DFT results

[HSE06] sodium borofluoride in No. 215: computed lowest direct bandgap = 10.32 eV
[r2SCAN] Ba2Hg2Te3F2 in I-4m2: ΔH_f = -1.96 eV/atom
[r2SCAN+U fit to orders, Monte Carlo] iron gallium molybdenum oxide (Fe2GaMoO6) in No. 146, transition: Curie: T_C (energy-mapping method) = 568 K
[PBE] CsCl-type MnHg in Pm-3m: highest magnetic moment on any atom = 3.87 μ_B, saturation magnetisation μ_0M_s = 0.00 T, unsigned degree of spin polarisation at E_F = 0.0 %, ferromagnetic stabilization energy relative to the lowest competing magnetic order = -102 meV per magnetic atom; vs experiment: ordered moment = 3.7 μB (powder, for Mn, neutron diffraction)
[r2SCAN+rVV10] BaGeF4 in No. 39: ΔH_f = -3.29 eV/atom
[HSEsol] magnesium aluminum telluride (MgAl2Te4) in No. 166: net magnetization = 0.00 μ_B/atom
[r2SCAN] thallium uranium oxide (Tl2U2O7) in No. 12: modulus of rigidity = 16 GPa, E-modulus = 43 GPa
[r2SCAN] NiRhPtGe in Fmmm: average volume per atom = 13.4 Å³ per atom
[PBE+U] manganese(II) molybdate in No. 88: computed band-gap energy = 2.49 eV
[PBE] lithium copper titanium selenide (LiCu3TiSe4) in No. 215: ΔH_f = -0.72 eV/atom
[r2SCAN+rVV10] rubidium(I) oxide in No. 87: average volume per atom = 35.3 Å³ per atom; vs experiment: Rb2O (Fm-3m): volume = 25.52 Å³/atom (diffraction)
[r2SCAN+U] praseodymium nickel zirconium oxide (Pr2NiZrO6) in No. 14 (remark: 4f moments left out): net magnetization = 0.00 μ_B/atom
[r2SCAN+rVV10] niobium dioxychloride in No. 63: average volume per atom = 15.8 Å³ per atom
[HSE06] palladium(II) hexafluoropalladate(IV) in No. 148: average volume per atom = 13.5 Å³ per atom; vs experiment: PdF3 (R-3c): volume = 12.78 Å³/atom (diffraction)
[r2SCAN+U] silver vanadium fluoride (AgVF7) in No. 63: ρ_calc = 3.32 g/cm³
[r2SCAN+rVV10] Cs2MgH4 in I4/mmm: net magnetization = 0.00 μ_B/atom